TbCuS2 (P21/c): calculated and measured properties

### Volume
| source | value | notes |
|---|---|---|
| measured | 18.56 Å³/atom | diffraction |
| r2SCAN | 18.65 Å³/atom | calculated |
| r2SCAN+rVV10 | 18.38 Å³/atom | calculated |